According to revTPSS, trigonal Mn2Cd4S3Se3 (P3m1, #156) has a total magnetic moment per atom of 0.83 Bohr magnetons per atom. At the DFT-LDA level, tetragonal copper iron tin sulphide (I-42m, #121) (+1.5% uniaxial strain along [110]) shows a total magnetic moment per atom of 0.44 Bohr magnetons per atom. Experimentally, CdTe (F-43m) has a volume of 34.01 Å³/atom (diffraction). According to rSCAN, rock-salt CdTe (Fm-3m) has an average volume per atom of 28.3 A^3/atom. According to MACE-MPA-0 (machine-learned potential), rhombohedral Bi2ZrMg (R-3m, #166) has a second-order elastic constant C44 of 26.18 GPa, a Poisson's ratio νH in the Hill approximation of 0.327, a polycrystalline longitudinal sound velocity of 3.102 km/s, a polycrystalline shear wave velocity of 1.573 km/s and a Debye temperature ΘD from the average sound velocity of 173.9 K. According to revPBE, HfTaNb2N4 (P2/m) (at 2.5 GPa) has an electronic DOS in a window of about ±0.2 eV centered on the Fermi energy of 0.372 states/eV per atom. At the GGA-PBEsol level, monoclinic Sn2TiHfS8 (C2/m, #12) (remark: doubtful: it includes the strain energy of another functional's geometry) shows a heat of formation of -0.89 eV/atom. According to PET-MAD-S 1.6 (machine-learned potential), orthorhombic Al6NbTi (Cmmm, #65) has a K0 of 110 GPa. According to GGA-PBEsol, orthorhombic cobalt diantimonide (Pnnm, #58) (+2% uniaxial strain along [010]) has an average volume per atom of 19.8 A^3/atom. According to DFT-LDA, rhombohedral NiPtSe2 (R3m, #160) has a heat of formation of -0.25 eV/atom. At the GGA-PBE level, Ge3Si (Cm) shows an average volume per atom of 22.9 A^3/atom. At the rev-vdW-DF2 level, monoclinic SnGeSb8Se14 (P2/m, #10) shows a calculated band-gap energy of 0.00 eV. As measured, unstrained HgCs2O2 (I4/mmm) has a volume of 27.46 Å³/atom (diffraction). According to PET-MAD-S 1.6 (machine-learned potential), tetragonal HgCs2O2 (I4/mmm, #139) (-1% biaxial strain in the (001) plane) has an average volume per atom of 28.1 A^3/atom. According to GGA-PBE, BaSr2Ti3O9 (P-3m1) has an average volume per atom of 12.6 A^3/atom. According to PET-OMat-S (machine-learned potential), an ultrathin sheet of Mo3Se2S4 has a heat of formation of -0.83 eV/atom. According to PET-OMAD-S (machine-learned potential), cubic SiSn (Fm-3m, #225) has an average volume per atom of 21.7 A^3/atom. At the PET-OMAD-S (machine-learned potential) level, hexagonal W3HfC2 (P6_3/mmc, #194) (remark: without LO-TO splitting) shows a top zone-centre optical mode of 674 cm^-1.